Calculations on a (100) slab of SrPd4Si4 [I4/m, No. 87] (8.3 Å film) with optB86b-vdW (remark: doubtful: it includes the strain energy of another functional's geometry) yield a γ_surf of 1.41 J m-2.

With r2SCAN+rVV10, we obtain for a (010) slab of Co2Pt6Ni [Fmmm, No. 69] (11.2 Å film) (remark: doubtful: it includes the strain energy of another functional's geometry) a γ_surf of 2.11 J m-2.

Calculations on a sheet of AsP [C2/m] (3 layers) with r2SCAN+D3(BJ) yield a theoretical smallest valence-to-conduction band gap at the same k-point of 0.971 eV. Experimentally, bulk P0.5As0.5 (alloy, Cmce) has a band gap of 0.26 eV (absorption edge from polarised infrared reflection).

With r2SCAN+D3(BJ), we obtain for Ta6Re6S23Cl [P1, No. 1] a density of electronic states g(E) within roughly 0.4 eV on either side of the Fermi level of 0.238 states/eV per atom.

With mBEEF, we obtain for copper(II) hexafluorozirconate [C2/m, No. 12] (remark: doubtful) a m_e* of 1.65 mₑ.

Calculations on a neutral Au-on-V antisite in VAu6Ag [P4/mmm] (32-atom cell) with r2SCAN+rVV10 yield a density of electronic states g(E) within roughly 0.4 eV on either side of the Fermi level of 0.474 states/eV per atom, a near-E_F spin polarization of 7.54 %, a net magnetic moment of the simulation cell (spin only) of 3.378 Bohr magnetons and a largest atomic spin magnetic moment of 2.707 Bohr magnetons.

With r2SCAN meta-GGA, we obtain for a neutral Sb-site vacancy (V_Sb) (site 1 of 2) in Zr3Pd4Sb4 [I-42m, No. 121] (33-atom cell) a mean radial displacement of the defect's first coordination shell (positive outward) of -0.041 Å and a greatest distance moved by any host atom of 0.103 Å.

With MACE-MPA-0 (machine-learned potential), we obtain for neutral interstitial Zn (Zn_i) in Ca2Pt4ZnSn3 [P-4m2, No. 115] (30-atom cell, from the pure elements) an E_form of 0.93 eV.

With DFT (PBEsol), we obtain for VAu3 [Pmmn, No. 59] a density of electronic states g(E) within roughly 0.4 eV on either side of the Fermi level of 0.854 states/eV per atom and a largest atomic spin magnetic moment of 2.069 Bohr magnetons.

With WC, we obtain for HfMoGe [Pnma] (remark: doubtful: it includes the strain energy of another functional's geometry) a formation energy per atom of -0.57 eV/atom.

Calculations on a neutral Hf antisite on the Zr site (Hf_Zr) in Hf2ZrSiC4 [P3m1, No. 156] (32-atom cell, from the pure elements) with SevenNet-l3i5+D3(BJ) (machine-learned potential) yield an E_form of -0.29 eV.

Calculations on ZrCo2P2 [I4/mmm, No. 139] with DFT (PBEsol) yield an a-axis lattice constant of 3.658 Å, a lattice parameter c of 9.284 Å, a mass per unit volume of 7.245 g/cc, a ⟨d_NN⟩ of 2.311 Å and a minimum distance between any two atoms of 2.183 Å.